First-principles data

BaAl (Cmcm) / HSE06 / density of states within about 0.2 eV of the Fermi energy: 0.896 states/eV per atom / ⟨vF⟩: 3.535 10⁵ m/s
TaCoNiCu (Pmmm) / HSE06 (remark: doubtful: a missing or small moment may come from starting with too little spin, or none) / density of states within about 0.2 eV of the Fermi energy: 0.740 states/eV per atom / ⟨vF⟩: 2.975 10⁵ m/s
Ti₃NbC₂N₂ (P4mm), in the Ti₃VC₂N₂ lattice / SCAN / density of states within about 0.2 eV of the Fermi energy: 0.345 states/eV per atom
ThCr2Si2-type BaNi₂As₂ / HISS / density of states within about 0.2 eV of the Fermi energy: 0.522 states/eV per atom
Zr₂ZnC (R-3m) / HSE06 / density of states within about 0.2 eV of the Fermi energy: 0.284 states/eV per atom / ⟨vF⟩: 5.773 10⁵ m/s
Sc₂Ti₃Ir (R-3m) / revTPSS / density of states within about 0.2 eV of the Fermi energy: 1.581 states/eV per atom / spin polarization near EF: 5.06 % / largest local magnetic moment (spin contribution): 0.494 μ_B
Rh₂Ge (P-62m) / PBEsol / density of states within about 0.2 eV of the Fermi energy: 0.860 states/eV per atom
CaLa₂GeO (P4/mmm) / r2SCAN+rVV10 / density of states within about 0.2 eV of the Fermi energy: 0.805 states/eV per atom
Mn₃Ga (Fm-3m) / r²SCAN / density of states within about 0.2 eV of the Fermi energy: 0.597 states/eV per atom / ⟨vF⟩: 3.863 10⁵ m/s / spin polarization near EF: -9.99 % / largest local magnetic moment (spin contribution): 3.878 μ_B; vs experiment: Mn3Ga (I4/mmm): ordered moment 2 μB (powder, for Mn, neutron diffraction)
RuCoPbO₆ (P312), under 8 GPa / PBEsol / density of states within about 0.2 eV of the Fermi energy: 0.464 states/eV per atom / spin polarization near EF: 26.51 % / largest local magnetic moment (spin contribution): 0.522 μ_B
MgLa₃O (Pm-3m) / HSE12s (remark: doubtful) / density of states within about 0.2 eV of the Fermi energy: 0.644 states/eV per atom
LaIrAsO (P4/nmm) / r²SCAN / density of states within about 0.2 eV of the Fermi energy: 0.286 states/eV per atom